DFT results

Q: What does SevenNet-0 (machine-learned potential) give for AgIn2 (space group No. 139)?
A: The volume is 23 Å³ per atom.
Experiment gives AgIn2 (I4/mcm) a volume of 22.17 Å³/atom (diffraction).

Task: estimate the PBEsol result for KH2PO3S (space group No. 8) (biaxially strained by +1% in the (010) plane).
Answer: volume 14 Å³ per atom
As measured, unstrained KH2PO3S (Cm) has a volume of 14.40 Å³/atom (293 K, diffraction).

Q: What does PET-OMat-S (machine-learned potential) give for bcc Cr?
A: The volume is 12 Å³ per atom.
As measured, it has a volume of 11.99 Å³/atom (diffraction).

Task: estimate the LDA result for Zr2Fe (space group No. 140) ([100] axis strained uniaxially by +1.5%).
Answer: volume 17 Å³ per atom
In experiments on unstrained Zr2Fe (I4/mcm), the volume is 19.01 Å³/atom (diffraction).

Task: estimate the PBEsol result for CdAgCu (space group No. 74) (biaxially strained by +1% in the (010) plane).
Answer: volume 16 Å³ per atom

Q: What does PBE+D3 give for SrCaSn2O6 (space group No. 225) (pressurized to 5 GPa)?
A: The volume is 13 Å³ per atom.

Task: estimate the MACE-MPA-0 (machine-learned potential) result for RhCu3Al8 (space group No. 5).
Answer: volume 15 Å³ per atom

Q: What does EAM (force field) give for FeCo7 (space group No. 69) (biaxially strained by -3% in the (010) plane)?
A: The volume is 11 Å³ per atom.

Task: estimate the MEAM (force field) result for Zr2Ag (space group I4/mmm) (+2% uniaxial strain along [100]).
Answer: volume 21 Å³ per atom
When unstrained Zr2Ag (I4/mmm) is measured, the volume is 21.08 Å³/atom (diffraction).

Task: estimate the PET-MAD-S 1.6 (machine-learned potential) result for Cs2SnBrI5 (space group No. 107) (biaxially strained by -1.2% in the (001) plane).
Answer: volume 43 Å³ per atom

Task: estimate the r2SCAN result for ZrW2VSi4 (space group No. 25) (pressurized to 4 GPa).
Answer: volume 15 Å³ per atom

Q: What does PBEsol give for Ge2ScSbTe5 (space group No. 8)?
A: The volume is 29 Å³ per atom.